Calculated properties

GdCuMnGe2 in I-4m2, #119, (100) in-plane biaxial strain of -3.6%, no out-of-plane cell relaxation; PBEsol+U; magnetization M 2.02 μB per atom
MgSc2Ag in Fm-3m, #225, in the MgY2Ag lattice; r2SCAN; average nearest-neighbor distance 3.219 angstrom; mean distance d_avg of the 8 nearest atoms from the Sc site 3.219 angstrom
NaAgLiRhH6 in P3m1, #156; LDA; average high-frequency dielectric constant 4.351; isotropically averaged refractive index n(λ → ∞) 2.086; ne − no -0.378
Ga5Al3TeSe7 in P3m1, #156, -0.75% equibiaxial strain in (0001); HISS+SOC; calculated direct band gap 1.360 eV
NbWMo2Si8 in Pmmm; PBEsol; elastic Debye temperature θD 673.7 K
RhGaBr6 in C2, #5; LC-ωPBE; calculated direct band gap 8.356 eV
ordered InAs0.2Sb0.8 in R3m, #160; PET-OMAD-S (machine-learned potential); B0 43 GPa
Mg3GeSe4 in I-42m, #121; TM; volume per atom 27.2 A^3/atom
Li2MgH4 in I4/mmm, #139; r2SCAN; enthalpy of formation -0.25 eV atom⁻¹
Sr2CdO3 in Imm2; PBEsol; electron effective mass 0.31 m₀
Mg2Zn3CdO6 in P1, #1; LDA (remark: doubtful: it includes the strain energy of another functional's geometry); enthalpy of formation -2.04 eV atom⁻¹
In4Sn4Bi3Sb in P-43m, #215; r²SCAN+rVV10+SOC (remark: doubtful: the cell and its end members may not have kept one structure); energy relative to the composition-weighted average of InSnBi and InSnSb in their F-43m forms -2.376 meV per atom
ordered Mg0.5Hg0.5O in R-3m, #166, uniaxial [0001] strain of +1.2%; DD-RSH-CAM; calculated direct band gap 4.523 eV
zinc-blende CuBr; r²SCAN+D3(BJ); calculated energy band gap 0.82 eV; vs measured: band gap = 3.08 eV (γ, 0 K, direct)
Ni2CuAl in P4/mmm, #123; PBEsol; enthalpy of formation -0.42 eV atom⁻¹; vs measured: Ni2CuAl (alloy, Pm-3m): formation enthalpy = -155.6 kJ/mol (high-temperature direct reaction calorimetry)
ScGe2BiSe5 in P3m1, #156; rVV10 (remark: without LO-TO splitting); highest-frequency Γ mode without LO–TO splitting 255 cm^-1
Ga3AlBN5 in R3m; HISS+SOC; volume per atom 9.9 A^3/atom
Mg4CuGa in I422, +1.5% biaxial strain in the (100) plane; r2SCAN; min. optical phonon freq. at Γ (imag. as negative) 112.7 cm^-1
Hf2ZrRh in P4/mmm, -1.6% uniaxial strain along [110]; r²SCAN+SOC; volume per atom 19.6 A^3/atom
TaNbP2O10 in Amm2, #38; r2SCAN; hole effective mass (harmonic mean over directions) 1.682 m₀
WRh4 in I4/mmm; MACE-MPA-0 (machine-learned potential); B0 272 GPa
PdNi4 in I4/m; LDA; magnetization M 0.56 μB per atom
FeMnNi in I4mm, #107, in the FePdNi lattice; PBEsol+SOC; density of states N(E) averaged over approximately EF ± 0.2 eV 1.021 states/eV per atom; maximum spin magnetic moment on a single atom 3.179 μB; magnitude of the largest atomic orbital magnetic moment 0.053 μB
CaC2-II in C2/c; r2SCAN; volume per atom 16.2 A^3/atom; vs measured: CaC2 (P-1): volume = 16.32 Å³/atom (diffraction)